{"formula": "MnAu2 intermetallic", "sg": "Immm, no. 71", "case": "at the lattice parameters of MnPt2", "xc": "DFT-r2SCAN", "remark": "without LO-TO splitting", "maximum zone-center phonon frequency (no LO-TO splitting) [cm⁻¹]": 232}
{"formula": "CuTiSn", "sg": "P63mc", "xc": "DFT-r2SCAN", "remark": "without LO-TO splitting", "maximum zone-center phonon frequency (no LO-TO splitting) [cm⁻¹]": 236}
{"formula": "ScRhAu2", "sg": "P4/mmm", "case": "+1.5% uniaxial strain along [110]", "xc": "DFT-HSE06", "remark": "without LO-TO splitting", "maximum zone-center phonon frequency (no LO-TO splitting) [cm⁻¹]": 222}
{"formula": "CdZnSe2", "sg": "P3m1", "xc": "DFT-r2SCAN", "remark": "without LO-TO splitting", "maximum zone-center phonon frequency (no LO-TO splitting) [cm⁻¹]": 233}
{"formula": "ZrMo5 intermetallic", "sg": "P4/mmm, no. 123", "xc": "DFT-PBEsol", "remark": "without LO-TO splitting", "maximum zone-center phonon frequency (no LO-TO splitting) [cm⁻¹]": 264}
{"formula": "NbCo2Cu intermetallic", "sg": "Fm-3m, no. 225", "case": "+0.75% (001) biaxial strain", "xc": "DFT-PBEsol", "remark": "without LO-TO splitting", "maximum zone-center phonon frequency (no LO-TO splitting) [cm⁻¹]": 251}
{"formula": "Bi2Sb4O8Se", "sg": "P-1, no. 2", "xc": "MACE-MPA-0 (machine-learned potential)", "remark": "without LO-TO splitting", "maximum zone-center phonon frequency (no LO-TO splitting) [cm⁻¹]": 650}
{"formula": "cesium yttrium cadmium chloride (CsYCdCl6)", "sg": "P312, no. 149", "case": "at the lattice parameters of CsYCdBr6", "xc": "DFT-r2SCAN", "remark": "without LO-TO splitting", "maximum zone-center phonon frequency (no LO-TO splitting) [cm⁻¹]": 243}
{"formula": "In2PSb", "sg": "Pmc21", "xc": "PET-OMat-S (machine-learned potential)", "remark": "without LO-TO splitting", "maximum zone-center phonon frequency (no LO-TO splitting) [cm⁻¹]": 289}
{"formula": "NbCoGa2 intermetallic", "sg": "P4/mmm, no. 123", "case": "at the lattice parameters of VCoGa2", "xc": "DFT-HSE06", "remark": "without LO-TO splitting", "maximum zone-center phonon frequency (no LO-TO splitting) [cm⁻¹]": 304}
{"formula": "lutetium oxide (LuO2)", "sg": "P-1, no. 2", "case": "at the lattice parameters of YO2", "xc": "DFT-r2SCAN", "remark": "without LO-TO splitting", "maximum zone-center phonon frequency (no LO-TO splitting) [cm⁻¹]": 1005}
{"formula": "strontium gold oxide (SrAuO2)", "sg": "C2/m, no. 12", "xc": "DFT-r2SCAN", "remark": "without LO-TO splitting", "maximum zone-center phonon frequency (no LO-TO splitting) [cm⁻¹]": 588}
{"formula": "MgZnIn", "sg": "P-62m", "xc": "DFT-HSE06", "remark": "without LO-TO splitting", "maximum zone-center phonon frequency (no LO-TO splitting) [cm⁻¹]": 200}
{"formula": "InBi", "sg": "P4/nmm", "case": "+1.5% shear strain between [100] and [001]", "xc": "DFT-HSE06", "remark": "without LO-TO splitting", "maximum zone-center phonon frequency (no LO-TO splitting) [cm⁻¹]": 129}
{"formula": "BeZnPbTe3", "sg": "Cc", "case": "on the lattice of BeZnCdTe3", "xc": "DFT-r2SCAN", "remark": "without LO-TO splitting", "maximum zone-center phonon frequency (no LO-TO splitting) [cm⁻¹]": 487}
{"formula": "Ta3W2V intermetallic", "sg": "P4/mmm, no. 123", "xc": "SevenNet-0 (machine-learned potential)", "remark": "without LO-TO splitting", "maximum zone-center phonon frequency (no LO-TO splitting) [cm⁻¹]": 192}
{"formula": "BeCuF4", "sg": "P21/c", "xc": "DFT-HSE06", "remark": "without LO-TO splitting", "maximum zone-center phonon frequency (no LO-TO splitting) [cm⁻¹]": 699}
{"formula": "calcium cadmium selenide (CaCdSe2)", "sg": "R-3m, no. 166", "xc": "DFT-PBEsol", "remark": "without LO-TO splitting", "maximum zone-center phonon frequency (no LO-TO splitting) [cm⁻¹]": 203}
{"formula": "cesium strontium cadmium chloride (Cs2SrCdCl6)", "sg": "Fm-3m, no. 225", "xc": "r²SCAN+D4", "remark": "without LO-TO splitting", "maximum zone-center phonon frequency (no LO-TO splitting) [cm⁻¹]": 288}
{"formula": "delta-Pd2Al3", "xc": "HSE12s", "remark": "without LO-TO splitting", "maximum zone-center phonon frequency (no LO-TO splitting) [cm⁻¹]": 337}
{"formula": "magnesium scandium boride (MgSc2B6)", "sg": "P6/mmm, no. 191", "xc": "DFT-HSE06", "remark": "without LO-TO splitting", "maximum zone-center phonon frequency (no LO-TO splitting) [cm⁻¹]": 848}
{"formula": "InAl2AsBi2", "sg": "P3m1", "xc": "DFT-r2SCAN", "remark": "without LO-TO splitting", "maximum zone-center phonon frequency (no LO-TO splitting) [cm⁻¹]": 303}
{"formula": "magnesium yttrium selenide (MgY4Se7)", "sg": "Cm, no. 8", "xc": "DFT-PBEsol", "remark": "without LO-TO splitting", "maximum zone-center phonon frequency (no LO-TO splitting) [cm⁻¹]": 246}
{"formula": "Sn3Ge2S10", "sg": "P-3m1, no. 164", "case": "(0001) biaxial strain, ε_∥ = -2.4%, ε_⊥ = 0", "xc": "rVV10", "remark": "without LO-TO splitting", "maximum zone-center phonon frequency (no LO-TO splitting) [cm⁻¹]": 366}
{"formula": "InGa3P3Sb", "sg": "P3m1, no. 156", "case": "-0.8% (11-20) biaxial strain", "xc": "DFT-PBEsol", "remark": "without LO-TO splitting", "maximum zone-center phonon frequency (no LO-TO splitting) [cm⁻¹]": 367}
{"formula": "BeHgZnS3", "sg": "Imm2", "case": "+1.5% biaxial strain in the (100) plane", "xc": "r²SCAN+D4", "remark": "without LO-TO splitting", "maximum zone-center phonon frequency (no LO-TO splitting) [cm⁻¹]": 540}
{"formula": "Pd3Cu", "sg": "Pmmm", "xc": "HSE03", "remark": "without LO-TO splitting", "maximum zone-center phonon frequency (no LO-TO splitting) [cm⁻¹]": 216}
{"formula": "trigonal Se", "sg": "P3121", "case": "+0.75% uniaxial strain along [1-100]", "xc": "MACE-MPA-0+D3(BJ) (machine-learned potential)", "remark": "without LO-TO splitting", "maximum zone-center phonon frequency (no LO-TO splitting) [cm⁻¹]": 206, "experiment": "unstrained Se (trigonal, P3121): highest zone-centre phonon 233 cm⁻¹ (vibrational spectroscopy)"}
{"formula": "sodium aluminum gallium sulfide (Na2AlGaS4)", "sg": "I-4, no. 82", "xc": "DFT-PBEsol", "remark": "without LO-TO splitting", "maximum zone-center phonon frequency (no LO-TO splitting) [cm⁻¹]": 447}
{"formula": "BaPdSiGe2", "sg": "I4mm, no. 107", "case": "(100) biaxial strain, ε_∥ = +3%, ε_⊥ = 0", "xc": "DFT-r2SCAN", "remark": "without LO-TO splitting", "maximum zone-center phonon frequency (no LO-TO splitting) [cm⁻¹]": 236}
{"formula": "titanium selenide (TiSe)", "sg": "P-6m2, no. 187", "case": "at the lattice parameters of TiS", "xc": "CHGNet 0.3.0 (machine-learned potential)", "remark": "without LO-TO splitting", "maximum zone-center phonon frequency (no LO-TO splitting) [cm⁻¹]": 365}
{"formula": "strontium ruthenium oxide (SrRu2O6)", "sg": "P-31m, no. 162", "case": "+1.6% (10-10) biaxial strain", "xc": "DFT-PBEsol", "remark": "without LO-TO splitting", "maximum zone-center phonon frequency (no LO-TO splitting) [cm⁻¹]": 645, "experiment": "unstrained SrRu2O6 (layered hexagonal, Ru honeycomb, P-31m): highest zone-centre phonon 632.5 cm⁻¹ (powder, 300 K, polarized Raman)"}